| compound | symmetry | case | functional | remark | result | lab value |
|---|---|---|---|---|---|---|
| Sr$_{2}$InRuO$_{6}$ | P2$_{1}$/c, no. 14 | (11-2) surface | DFT (r2SCAN) | - | surface energy 1.45 J/m² | - |
| CuHgInTe$_{3}$ | Cm, no. 8 | - | r2SCAN+rVV10 | - | density 6.72 g/cm³; energy above competing phases 4 meV/atom; cohesive energy 2.78 eV/atom; states at Fermi level 0.00 per eV per atom | - |
| L12 uranium trialuminide | - | - | DFT (r2SCAN) | - | magnetic moment 0.00 μB per atom | - |
| ScHf5N4 | C2/m | - | r2SCAN+rVV10 | - | volume 13.8 Å³ per atom | - |
| LaSn$_{2}$ | Cmmm, no. 65 | - | r2SCAN+rVV10 | - | formation energy -0.75 eV per atom | - |
| CaSn7Nb8O28 | C2 | - | r2SCANh | - | formation energy -2.37 eV per atom | - |
| Ba$_{8}$Pt$_{8}$WTe$_{7}$O$_{48}$ | P312, no. 149 | (10-11) surface | DFT (r2SCAN) | may be polar | surface energy 1.02 J/m² | - |
| Y$_{3}$AlO$_{6}$ | Cmc2$_{1}$, no. 36 | - | r2SCAN+rVV10 | - | electron effective mass 0.91 electron masses | - |
| Pd$_{3}$Al$_{2}$ | I4/mmm, no. 139 | - | DFT (r2SCAN) | - | volume 14.3 Å³ per atom | - |
| Co$_{2}$Al$_{5}$ | P6$_{3}$/mmc, no. 194 | - | DFT (r2SCAN) | - | energy of the cheapest swap of two unlike atoms 1.89 eV | - |
| HfTi$_{2}$Ge | Cmcm, no. 63 | - | r2SCAN+rVV10 | - | density 8.22 g/cm³; energy above competing phases -1 meV/atom; cohesive energy 5.73 eV/atom; states at Fermi level 0.68 per eV per atom | - |
| BaPdTeO$_{6}$ | P312, no. 149 | - | DFT (r2SCAN) | - | formation energy -1.51 eV per atom | - |
| 3R-molybdenum(IV) sulfide | - | - | HSE06+D3 | - | theoretical band gap 1.24 eV | - |
| K3SmBr6 | R3 | - | r2SCAN+rVV10 | 4f moments left out | magnetic moment 0.00 μB per atom | - |
| IrNb$_{15}$N$_{20}$ | Cm, no. 8 | - | DFT (r2SCAN) | - | magnetic moment 0.00 μB per atom | - |
| U2RuC2 | I4/mmm | - | DFT (r2SCAN) | - | magnetic moment 0.00 μB per atom | - |
| Sc$_{5}$Rh$_{4}$Ag | P4/mmm, no. 123 | - | DFT (r2SCAN) | - | spin polarisation of the current, negative for the minority spin 0.00 %; lowest plasma frequency of any direction 4.09 eV; highest plasma frequency of any direction 4.32 eV; resistivity times mean free path 16.8 10⁻¹⁶ Ω m²; resistivity times mean free path, along the best axis 16.7 10⁻¹⁶ Ω m²; resistivity times mean free path, along the worst axis 16.8 10⁻¹⁶ Ω m² | - |
| MoAs$_{2}$Te$_{2}$O$_{10}$ | C2/c, no. 15 | - | r2SCAN+rVV10 | - | formation energy -1.39 eV per atom | - |
| Nb$_{5}$W$_{4}$ | I4/mmm, no. 139 | - | DFT (r2SCAN) | - | formation energy -0.04 eV per atom | - |
| Y3InO6 | R-3 | - | hybrid DFT (HSE06) | - | theoretical least direct gap 5.42 eV; theoretical band gap with spin-orbit coupling 5.24 eV | Y1.5In0.5O3 (alloy, Ia-3): band gap 4.7 eV (film, UV-vis transmission) |
| half-Heusler TiNiSb | - | (110) surface | DFT (r2SCAN) | - | work function 4.33 eV | - |
| Ba$_{4}$VN$_{4}$ | P-1, no. 2 | - | DD-r2SCANH with spin-orbit coupling | - | theoretical band gap 0.47 eV | - |
| Zr$_{5}$NiSb$_{9}$ | P4/n, no. 85 | (001) surface | RPBE | - | adsorption energy of H by RPBE -0.19 eV; adsorption energy of Cl by RPBE -0.49 eV; adsorption energy of H less that of Cl by RPBE 0.30 eV | - |
| Pd$_{3}$Zn | Pm-3m, no. 221 | (111) surface | DFT (r2SCAN) | - | work function 4.94 eV | - |
| TiGeSi | C2/c, no. 15 | (010) surface | DFT (LDA) | - | surface energy 1.79 J/m² | - |
| Mo$_{2}$AlGe$_{3}$ | P1, no. 1 | V$_{\mathrm{Mo}}^{0}$ defect | DFT (r2SCAN) | - | change of the net moment by a vacancy 0.00 μB | - |
| CaZn$_{8}$Fe$_{3}$(PO$_{4}$)$_{8}$ | P-1, no. 2 | - | r2SCAN+U | the magnetic order is undecided | largest atomic moment 3.56 μB; magnetisation 0.22 T; lead of parallel spins over the best other order 0.0 meV per magnetic atom | - |
| Y$_{8}$Ni$_{8}$RuBi$_{7}$ | F-43m, no. 216 | (110) surface | DFT (r2SCAN) | - | surface energy 1.09 J/m² | - |
| Au$_{8}$Sn$_{3}$ | R-3c, no. 167 | (01-12) surface | DFT (r2SCAN) | perhaps lowered by a distortion | surface energy 0.40 J/m² | - |
| CrSbO4 | Cmmm | - | r2SCAN+U | - | largest atomic moment 2.44 μB; magnetisation 0.00 T; lead of parallel spins over the best other order -2 meV per magnetic atom | - |
| clinopyroxene magnesium metagermanate | - | - | DFT (r2SCAN) | - | electronic permittivity by r2SCAN 3.17 | - |
| Ba$_{3}$(UO$_{2}$)$_{2}$(As$_{2}$O$_{7}$)(AsO$_{4}$)$_{2}$ | C2/c, no. 15 | - | hybrid DFT (HSE06) | - | theoretical least direct gap 4.54 eV; theoretical band gap with spin-orbit coupling 4.31 eV | - |